Calculated properties

compound & space group & system & experimental value & theory & remark & result \\
\hline
BaGaNbO$_{5}$ & C2/c, no. 15 & - & - & HSE06+BSE & - & lowest direct exciton binding energy 0.748 eV; n(589 nm) with excitonic effects 2.250 \\
TiVGe$_{2}$Si$_{2}$ & F222, no. 22 & cell parameters taken from TiNbGe$_{2}$Si$_{2}$ & - & LDA (VWN) & - & calculated bandgap 0.00 eV \\
L12 CrPd3 & Pm-3m & -1.5% uniaxial strain along [001] & - & PBEsol+SOC & - & magnetic moment per atom 0.00 μB per atom \\
kesterite-type Cu$_{2}$NiGeS$_{4}$ & - & - & - & r²SCAN & - & softest optical mode frequency at q = 0 (negative if unstable) 90.97 cm^-1 \\
K$_{2}$ScSbTe$_{3}$S & Pm, no. 6 & -1.2% axial strain in the [001] direction & - & GGA-PBEsol & without LO-TO splitting & maximum zone-center phonon frequency (no LO-TO splitting) 241 cm^-1 \\
SrLaNi2N2 & P-4m2 & - & - & HSE & - & near-Fermi-level density of states (DOS, window half-width ≈ 0.2 eV) 0.164 states/eV per atom; spin polarization near the Fermi level -88.55 %; max. atomic spin moment m$_{s}$ 0.548 Bohr magnetons \\
Pd$_{2}$CuSn$_{4}$ & R$\bar{3}$m, no. 166 & +3.6% [0001]/[1$\bar{1}$00] shear strain & - & r²SCAN & - & softest optical mode frequency at q = 0 (negative if unstable) 48.19 cm^-1 \\
CsZn4Bi3 & P4/mmm & - & - & TASK & - & calculated bandgap 0.00 eV \\
1T-PdSe$_{2}$ & - & -1% axial strain in the [0001] direction & - & LDA & - & softest optical mode frequency at q = 0 (negative if unstable) 115.7 cm^-1 \\
AgCuNi2O4 & P-6m2 & - & - & optB88-vdW & - & magnetic moment per atom 0.23 μB per atom \\
HfTi$_{2}$GeO$_{8}$ & Cmm2, no. 35 & - & - & GGA-PBEsol & - & V/N 10.7 Å^3/atom \\
LaYCu$_{2}$O$_{6}$ & R32, no. 155 & - & - & GGA-PBEsol & doubtful: the cell and its end members may not have kept one structure & ΔH$_{mix}$ relative to LaCuO$_{3}$ (R$\bar{3}$c) and YCuO$_{3}$ (R$\bar{3}$c) 10.18 meV per atom \\
LaMoN$_{3}$ & P2$_{1}$/m, no. 11 & - & - & GGA-PBEsol & - & calculated bandgap 1.24 eV \\
galena (PbS) & - & -0.5% axial strain in the [110] direction & - & MACE-MPA-0 (machine-learned potential) & - & softest optical mode frequency at q = 0 (negative if unstable) 21.13 cm^-1 \\
Sn$_{2}$GePb$_{9}$ & P3m1, no. 156 & - & - & HSE & - & formation energy from the elements 0.26 eV atom⁻¹ \\
Ta3N5 & Cmcm & +2.25% biaxial strain in the (010) plane & - & GGA-PBEsol & - & softest optical mode frequency at q = 0 (negative if unstable) 78.86 cm^-1; directionally averaged lattice thermal conductivity κ$_{L}$ at 300 K 8.720 W/mK; mean phonon thermal conductivity κ$_{ph}$ at 300 K, excluding phonon-isotope scattering 8.721 W/mK \\
Zn$_{5}$Cu$_{4}$ & I4/mmm, no. 139 & at 4 GPa & - & SevenNet-l3i5 (machine-learned potential) & doubtful: it relaxed to a cell whose proportions differ from the given one's by over 8%; without LO-TO splitting & maximum zone-center phonon frequency (no LO-TO splitting) 208 cm^-1 \\
Cu$_{2}$SiS$_{3}$ & Cmc2$_{1}$, no. 36 & -1% axial strain in the [100] direction & Cu2SiS3 (high-temperature form, Cmc21): a = 3.684, c = 6.004 Å (298 K, on the paper's own axes); unstrained Cu2SiS3 (high-temperature form, Cmc21): density 3.81 g/cm³ & r²SCAN & - & a 10.80 Å; unit cell dimension b 6.378 Å; cell parameter along the c axis 6.052 Å; density ρ 4.005 g cm⁻³; mean NN distance 2.169 Å; d$_{min}$(Si–first shell) 2.095 Å \\
Cu$_{2}$HgSiSTe$_{2}$Se & Cm, no. 8 & - & - & HISS & - & V/N 24.5 Å^3/atom \\
CdPtAl$_{5}$ & P4/mmm, no. 123 & - & - & HSE & doubtful: the k-mesh, or the interpolation on it, may be too coarse & near-Fermi-level density of states (DOS, window half-width ≈ 0.2 eV) 0.305 states/eV per atom \\
PtPbBiO$_{6}$ & P312, no. 149 & - & - & BLYP & - & single-crystal elastic constant C33 60.45 GPa; single-crystal elastic constant C44 34.93 GPa; Poisson's ratio (Hill) 0.290; isotropic aggregate V$_{P}$ 3.679 km/s; aggregate shear-wave velocity V$_{S}$ 2.002 km/s; Θ$_{D}$ (elastic) 264.9 K \\
Cu$_{2}$CdSnSTe$_{3}$ & Cm, no. 8 & at 1 GPa & - & HSE & - & V/N 27.5 Å^3/atom \\
TaRu$_{3}$ & P6$_{3}$/mmc, no. 194 & - & - & HSE & - & near-Fermi-level density of states (DOS, window half-width ≈ 0.2 eV) 0.724 states/eV per atom \\
Y$_{2}$CoGa$_{3}$ & Cm, no. 8 & cell parameters taken from Y$_{2}$CoSn$_{3}$ & - & HSE & - & calculated bandgap 0.00 eV \\
Ag$_{2}$Pd$_{3}$Sn$_{2}$ & R3m, no. 160 & - & - & r2SCAN+D3(BJ) & - & near-Fermi-level density of states (DOS, window half-width ≈ 0.2 eV) 0.295 states/eV per atom \\
Y$_{2}$SiMoO$_{8}$ & I$\bar{4}$, no. 82 & -1.2% isotropic strain within the (001) plane & - & r²SCAN & - & a 4.972 Å; cell parameter along the c axis 11.11 Å; density ρ 5.198 g cm⁻³; mean NN distance 1.812 Å; d$_{min}$(Mo–first shell) 1.773 Å; longest Mo bond length in the first coordination shell 1.773 Å \\
RbKCaSnO$_{4}$ & P2/m, no. 10 & - & - & mBEEF & - & V/N 15.7 Å^3/atom \\
BaMgCu & P4/nmm, no. 129 & cell parameters taken from BaMgAu & - & r²SCAN & without LO-TO splitting & maximum zone-center phonon frequency (no LO-TO splitting) 239 cm^-1 \\
Al$_{2}$B$_{4}$N$_{3}$P$_{3}$ & C222, no. 21 & - & - & GGA-PBEsol & doubtful: the gap is so narrow that the bands may be inverted & m$_{h}$* (harmonic average over directions) 0.529 mₑ \\
AgLaCoAl$_{2}$ & P4/mmm, no. 123 & - & - & SevenNet-l3i5 (machine-learned potential) & - & Voigt–Reuss–Hill shear modulus 26.16 GPa; Hill-averaged Young's modulus 70.81 GPa; single-crystal elastic constant C11 194.1 GPa; single-crystal elastic constant C12 35.93 GPa; single-crystal elastic constant C13 18.68 GPa; single-crystal elastic constant C33 191.2 GPa \\
Zr$_{3}$GeO$_{8}$ & Pmmm, no. 47 & - & - & DSH & - & calculated bandgap 4.13 eV \\
AgInSe$_{2}$ & R$\bar{3}$m, no. 166 & - & AgInSe2 (I-42d): highest zone-centre phonon 219 cm⁻¹ (single crystal, polarised far-infrared reflectivity at room temperature) & PET-OMAD-S (machine-learned potential) & without LO-TO splitting & maximum zone-center phonon frequency (no LO-TO splitting) 158 cm^-1 \\